At the PBEsol level, a (100) slab of orthorhombic Ga2NP [Pmn2_1] (film thickness 3.5 Å) shows a surface energy per unit area of 0.52 J m-2.
At the HSE06+D3(BJ) level, a 2D sheet of rhombohedral CdI2 (cadmium iodide) [R3m] (1 ML) shows a calculated electronic band gap of 3.43 eV. When bulk CdI2 (phase not stated) is measured, the band gap is 3.1 eV (bulk).
According to vdW-DF2, V(Ga)⁰ (next to 1 Ga and 3 Se) in hexagonal ordered GaTe0.5Se0.5 [P-6m2] (32 atoms/cell) has a calculated occupied-unoccupied gap of 0.000 eV.
According to MACE-MPA-0 (machine-learned potential), V(Se)⁰ (next to 2 Bi and 4 Sb) in a sheet of BiSb3Se3Te3 (20-atom supercell, referenced to the pure elements) has a defect formation enthalpy ΔH_f of 1.50 eV.
According to PBEsol, triclinic ordered ZnS0.6Te0.1Se0.3 [P1] has an average bond length from Te to its 4 closest atoms of 2.573 Å.
According to PBE+D4, cubic CaSO4 (calcium sulfate) [F-43m] has an atomic volume of 26.1 Å³/atom. Experiment gives CaSO4 (Cmcm) a volume of 12.72 Å³/atom (diffraction).
At the PBEsol level, H(i)⁰ in orthorhombic Mg3B2O6 [Pnnm] (44-atom supercell, referenced to the pure elements) shows a defect formation enthalpy ΔH_f of 3.07 eV.
According to PBEsol, Bi substituting for Ge in ZrGeO4 [P4/nbm] (1 in 4) has a total spin moment m_s of the cell of 0.969 μ_B and a maximum spin magnetic moment on a single atom of 0.122 μ_B.
According to PBEsol, a (001) slab of karrooite (magnesium dititanate) (film thickness 15.2 Å) has a conduction band minimum below the vacuum level of 4.06 eV.
According to PBE, LaYNb2O8 [C2] has an atomic volume of 13.5 Å³/atom.
According to HSE06, a (10-10) slab of hexagonal CdS (cadmium sulfide) [P6_3mc] (film thickness 3.6 Å) has an ionization energy of 6.37 eV. Experiment gives CdS (phase not stated) an ionisation energy of 7.26 eV (photothreshold).
At the HSE06@PBE level, a (11-20) slab of trigonal ordered Mg0.5Zn0.5O [P3m1] (film thickness 4.9 Å) shows a calculated electronic band gap of 3.87 eV. In experiments on Mg0.5Zn0.5O (alloy, P63mc), the band gap is 4.5 eV (film).